Computed values

Task: estimate the optB88-vdW result for Bi2Te3-type In₂Te₃ (R-3m) (+4.5% uniaxial deformation along [11-20]).
Answer: elastic strain energy 8.758 meV/atom and σ_uniaxial (tensile > 0) 1.854 GPa

Q: What does SCAN give for MgO₃Si (R32) (at 2 GPa)?
A: The mean atomic volume is 8.5 A^3/atom.
As measured, MgO3Si (Pbca) at ambient pressure has a volume of 10.40 Å³/atom (diffraction).

Task: estimate the DFT-PBEsol result for Pd7Sb (Fm-3m).
Answer: incompressibility 192 GPa

Q: What does rev-vdW-DF2 give for SrCaPt2Cd (Imm2)?
A: The N(E) within ~0.2 eV of E_F is 0.432 states/eV per atom.

Task: estimate the DFT-PBEsol result for NbNiSn (F-43m).
Answer: E_f -0.21 eV/atom

Task: estimate the PET-OMat-S (machine-learned potential) result for CuIrRhW (I-4m2).
Answer: softest optical mode frequency at q = 0 (negative if unstable) 122.5 cm⁻¹

Q: What does DFT-r2SCAN give for MoRh₂Ti₃ (P4/mmm) (using the Ti₃MoCu₂ cell parameters)?
A: The ρλ product along [001] is 18.77 10⁻¹⁶ Ω m².

Task: estimate the DFT-PBEsol result for Ca₂SrZn (P4/mmm).
Answer: incompressibility 22 GPa

Q: What does DFT-r2SCAN give for cubic Cs₂I₆Zr (remark: without LO-TO splitting)?
A: The ω_max(Γ) is 179 cm⁻¹.

Task: estimate the DFT-HSE06 result for Al₄ScZr (F-43m) (remark: without LO-TO splitting).
Answer: ω_max(Γ) 480 cm⁻¹

Task: estimate the DFT-PBEsol result for BaLaZn₄ (P6/mmm).
Answer: E_f -0.26 eV/atom

Task: estimate the HSE06@PBE result for GaAl3N4 (Pm).
Answer: calculated minimum vertical band gap 4.905 eV
Measurements on Al0.75Ga0.25N (alloy, wurtzite, P63mc) find a band gap of 5.25 eV (film, 300 K, deep-UV photoluminescence).

Task: estimate the HSE06+D3 result for BCl₃ (P6₃/m).
Answer: calculated minimum vertical band gap 6.480 eV

Task: estimate the EAM (force field) result for AgPt₃ (C2/m).
Answer: mean atomic volume 15.3 A^3/atom
Experimentally, AgPt3 (Pm-3m) has a volume of 14.83 Å³/atom (diffraction).

Q: What does AM05 give for RuCo2Ga3 (P4/mmm)?
A: The N(E) within ~0.2 eV of E_F is 0.497 states/eV per atom.

Q: What does OFR2 give for P₂YZr (P4/mmm)?
A: The E_f is -1.58 eV/atom.